DFT results

| formula | symmetry | case | theory | result | measured |
|---|---|---|---|---|---|
| NiVO₄ | Imma | Ta substituting for vanadium, 1 of 6 replaced | DFT-r2SCAN | lattice parameter along the a axis 5.724 Å; lattice parameter b 6.166 Å; cell parameter along the c axis 6.737 Å; average distance from the dopant site to its 6 nearest neighbors 1.981 Å; lattice volume change on a per-atom basis 1.466 % | - |
| MgTiIrAl | F-43m | Tl substituting for Al, 12.5% Tl doping | DFT-HSE06 | lattice parameter along the a axis 6.230 Å; average distance from the dopant site to its 8 nearest neighbors 2.773 Å; lattice volume change on a per-atom basis 1.632 % | - |
| Hf2TaMoSi2 | Pmn21 | - | DFT-r2SCAN | lattice parameter along the a axis 3.526 Å; lattice parameter b 6.943 Å; cell parameter along the c axis 8.307 Å | - |
| Sn3Ge2Si7 | Pm | Al substituting for Ge (next to 2 Si and 2 Sn), 1 in 4 | DFT-r2SCAN | lattice parameter along the a axis 7.118 Å; lattice parameter b 4.022 Å; cell parameter along the c axis 10.00 Å; average distance from the dopant site to its 4 nearest neighbors 2.527 Å; lattice volume change on a per-atom basis 0.316 % | - |
| ScInAlN₃ | C2/c | - | DFT-r2SCAN | lattice parameter along the a axis 5.455 Å; lattice parameter b 9.355 Å; cell parameter along the c axis 5.397 Å | - |
| Ag₂Cr₂O₇ | C2/m | - | DFT-r2SCAN | lattice parameter along the a axis 7.337 Å; lattice parameter b 9.062 Å; cell parameter along the c axis 4.884 Å | - |
| Zr₂TaSe₆ | - | 2D sheet | DFT-r2SCAN | lattice parameter along the a axis 6.406 Å; thickness t measured between outermost atomic centres 3.186 Å | - |
| MoIr | P4/mmm | - | DFT-r2SCAN | lattice parameter along the a axis 2.753 Å; cell parameter along the c axis 3.894 Å; density ρ 16.21 g/cm^3; mean distance to the closest neighbouring atom 2.753 Å; separation of the closest pair of atoms 2.753 Å | - |
| Ga₂SbS₄ | I4/m | As substituting for Sb, 1 of 4 replaced | DFT-r2SCAN | lattice parameter along the a axis 7.342 Å; cell parameter along the c axis 6.095 Å; average distance from the dopant site to its 4 nearest neighbors 2.610 Å; lattice volume change on a per-atom basis -1.354 % | - |
| ordered Mg₀.₅Zn₀.₅GaAlO₄ | Imm2 | - | DFT-HSE06 | lattice parameter along the a axis 5.768 Å; lattice parameter b 5.847 Å; cell parameter along the c axis 8.235 Å | - |
| In₂ZrTe₃ | C2/m | - | DFT-r2SCAN | lattice parameter along the a axis 7.591 Å; lattice parameter b 13.03 Å; cell parameter along the c axis 8.122 Å; density ρ 6.103 g/cm^3; mean distance to the closest neighbouring atom 3.035 Å; β (conventional cell) 107.6 ° | - |
| AgCu2GaS4 | I-42m | Si substituting for Ga, 1 in 4 | DFT-r2SCAN | lattice parameter along the a axis 5.450 Å; cell parameter along the c axis 10.30 Å; average distance from the dopant site to its 4 nearest neighbors 2.153 Å; lattice volume change on a per-atom basis -0.606 % | - |
| ordered YSc₀.₅In₀.₅N₂ | R3m | Ti substituting for In, 1 of 4 replaced | DFT-r2SCAN | lattice parameter along the a axis 3.348 Å; cell parameter along the c axis 32.45 Å; average distance from the dopant site to its 6 nearest neighbors 2.215 Å; lattice volume change on a per-atom basis -1.651 % | - |
| L12 ScRh₃ | - | - | DFT-r2SCAN | lattice parameter along the a axis 3.896 Å; density ρ 9.934 g/cm^3; mean distance to the closest neighbouring atom 2.755 Å; separation of the closest pair of atoms 2.755 Å | a = 3.903 Å (polycrystal) |
| InAl₅AsSb₅ | P3m1 | Pb substituting for Al (site 1 of 5), 1 of 20 replaced | DFT-r2SCAN | lattice parameter along the a axis 4.386 Å; cell parameter along the c axis 21.41 Å; average distance from the dopant site to its 4 nearest neighbors 2.920 Å; lattice volume change on a per-atom basis 1.582 % | - |
| Sn2GeSi2 | P-1 | As substituting for Ge, 1 in 6 | DFT-r2SCAN | lattice parameter along the a axis 4.235 Å; lattice parameter b 5.933 Å; cell parameter along the c axis 11.00 Å; average distance from the dopant site to its 4 nearest neighbors 2.604 Å; lattice volume change on a per-atom basis 0.493 % | - |